DD-r2SCANH run on HfSn2S6 (space group R-3, rhombohedral), at a pressure of 2 GPa finished: computed band gap = 1.49 eV
r2SCAN0 run on zincblende BeO finished: computed band gap = 9.99 eV [experimental value: BeO (P63mc): band gap = 10.6 eV]
r2SCAN run on B2NP (space group Pmc21, orthorhombic), +2.4% equibiaxial strain in (001) finished: computed band gap = 1.16 eV
revPBE0 run on CsPbO6I (space group P312, trigonal), at a pressure of 5 GPa finished: computed band gap = 4.06 eV
GW (G0W0 from HSE06) run on ordered In1.5Al0.5O3 (space group P-6m2, hexagonal), uniaxially strained by +1.6% along [11-20] finished: computed band gap = 3.30 eV
GW (G0W0 from r2SCAN) run on InGaAl4Sb6 (space group P3m1, trigonal) finished: computed band gap = 0.98 eV
HSE06 run on alpha-Ca finished: computed band gap = 0.00 eV [experimental value: band gap = 0 eV (a metal, no gap)]
PBEsol run on NaAgF6 (space group R-3m, rhombohedral), at a pressure of 1.5 GPa finished: computed band gap = 1.14 eV
r2SCAN+D3(BJ)-ATM run on Ba3SiS4O (space group R3m, rhombohedral) finished: computed band gap = 3.29 eV
HSE06 run on Co8N (space group Fm-3m), +1.5% shear strain between [001] and [110] finished: computed band gap = 0.00 eV
HSEsol run on Ga3N2As (space group P3m1, trigonal), +2% equibiaxial strain in (10-10) finished: computed band gap = 0.00 eV
DD-r2SCANH run on Cd2Al2O5 (space group Ima2, orthorhombic), with the lattice vectors of Ca2Al2O5 finished: computed band gap = 3.53 eV
TASK run on ordered BCl0.5Br2.5 (space group Pm, monoclinic), at a pressure of 4 GPa finished: computed band gap = 4.46 eV
HSE06 run on TaNi (space group P4/mmm, tetragonal) finished: computed band gap = 0.00 eV
GAM run on WPtCuZn (space group F-43m) finished: computed band gap = 0.00 eV
HSE06+D3(BJ) run on Se (space group I4/mmm, tetragonal) (remark: doubtful: the cell's symmetry or starting geometry may have kept it from a lower structure) finished: computed band gap = 0.00 eV [experimental value: Se (hexagonal, P3121): band gap = 1.74 eV (300 K, direct)]
LMBJ run on ordered In0.25Al0.25Ga0.5As0.5Sb0.5 (space group Pm, monoclinic) finished: computed band gap = 0.66 eV
LDA run on ordered TiW0.5Mo0.5SSe3 (space group Pmm2, orthorhombic), -2% equibiaxial strain in (010) finished: computed band gap = 0.00 eV
HSE06 run on MoCu2Al (space group P4/mmm, tetragonal) finished: computed band gap = 0.00 eV
PBEsol+SOC run on Ta2VMnCo2 (space group C2/m) finished: computed band gap = 0.00 eV
r2SCAN+D3(BJ) run on PdSe2Br6 (space group P-1, triclinic), at a pressure of 1 GPa finished: computed band gap = 1.30 eV
LDA run on MgZnCdO3 (space group P1) finished: computed band gap = 0.90 eV
DD-RSH-CAM run on KTlI2 (space group R3m, rhombohedral), uniaxially strained by +1.5% along [11-20] finished: computed band gap = 4.51 eV
HSE12+SOC run on WNi2Au (space group P4/mmm, tetragonal) finished: computed band gap = 0.00 eV